According to DFT-r2SCAN, RhPt3Bi4 (space group P2/m) has a volume of 22.5 Å³ per atom.
Measurements on CoSe2 (Pa-3) find a volume of 16.76 Å³/atom (diffraction). According to r2SCAN+rVV10, 1T-cobalt diselenide has a volume of 17.7 Å³ per atom.
At the DFT-r2SCAN level, Ni4LaCaGe2 (space group P-6m2, #187) shows a volume of 17.7 Å³ per atom.
At the r2SCAN+rVV10 level, Y2LaCaAs4 (space group P2/m, #10) shows a volume of 26.2 Å³ per atom.
Measurements on UO2(OH)2 (Pbca) find a volume of 12.59 Å³/atom (diffraction). According to r2SCAN+rVV10, UO2(OH)2 (space group Pbca) has a volume of 12.2 Å³ per atom.
At the DFT-r2SCAN level, Mo3Se2S2 (space group P1, #1) shows a volume of 20.4 Å³ per atom.
According to DFT-r2SCAN, Zn3Ga (space group I4/mmm) has a volume of 15.1 Å³ per atom.
According to r2SCAN+U, AlFeSr2O5 (space group Cmc2_1, #36) has a volume of 13.0 Å³ per atom.
According to DFT-r2SCAN, TaHfB4 (space group Immm, #71) has a volume of 9.5 Å³ per atom.
According to DFT-r2SCAN, Au4Mg4Y3 (space group Immm, #71) has a volume of 22.3 Å³ per atom.
According to DFT-r2SCAN, GaPd2Sc2 (space group C2/c, #15) has a volume of 17.8 Å³ per atom.
At the r2SCAN+rVV10 level, RuAu2Br6 (space group C2/c, #15) shows a volume of 28.0 Å³ per atom.
According to DFT-r2SCAN, V6MnSi (space group Pm-3) has a volume of 12.8 Å³ per atom.
At the r2SCAN+rVV10 level, wurtzite GaSb (space group P63mc) shows a volume of 28.4 Å³ per atom.
According to DFT-r2SCAN, ZrSc2LaO (space group P4/mmm, #123) has a volume of 20.6 Å³ per atom.
In the lab, C2H2N8O3Pb (C2/c) shows a volume of 10.68 Å³/atom (293 K, diffraction). At the r2SCAN+rVV10 level, C2H2N8O3Pb (space group C2/c) shows a volume of 10.4 Å³ per atom.
According to r2SCAN+rVV10, Sr4SbI5 (space group C2/m, #12) has a volume of 43.4 Å³ per atom.
At the r2SCAN+rVV10 level, Ce4PSe3 (space group Cmmm, #65) shows a volume of 26.9 Å³ per atom.
According to DFT-r2SCAN, NpBa2NaO6 (space group Fm-3m, #225) has a volume of 15.7 Å³ per atom.
At the r2SCAN+rVV10 level, Ga2NaKCl8 (space group R-3, #148) shows a volume of 26.1 Å³ per atom.
According to r2SCAN+rVV10, GaLa4TeSe2 (space group P2/m, #10) has a volume of 30.4 Å³ per atom.
At the DFT-r2SCAN level, SrCePuN3 (space group P21/m) shows a volume of 16.9 Å³ per atom.
According to DFT-r2SCAN, Rh2SrGeSi (space group I4mm, #107) has a volume of 18.5 Å³ per atom.
At the DFT-r2SCAN level, Zn3Ag2Nb (space group P4/mmm, #123) shows a volume of 15.7 Å³ per atom.
At the DFT-r2SCAN level, Ir3RhCr4 (space group Pmma, #51) shows a volume of 13.6 Å³ per atom.
According to DFT-r2SCAN, FeMoB (space group Cmcm, #63) has a volume of 10.8 Å³ per atom.
At the DFT-r2SCAN level, ScAl2Si2 (space group P-3m1) shows a volume of 18.5 Å³ per atom.
At the DFT-r2SCAN level, PtVS2 (space group R-3m) shows a volume of 15.7 Å³ per atom.
At the r2SCAN+rVV10 level, Fr2YbI4 (space group I4/mmm) shows a volume of 50.5 Å³ per atom.
According to DFT-r2SCAN, YMn4S8 (space group R-3m) has a volume of 21.0 Å³ per atom.
At the r2SCAN+rVV10 level, SnIn3Tl3Br8 (space group R-3m, #166) shows a volume of 37.6 Å³ per atom.
At the DFT-r2SCAN level, EuLi2SiO4 (space group I-42m, #121) shows a volume of 11.1 Å³ per atom.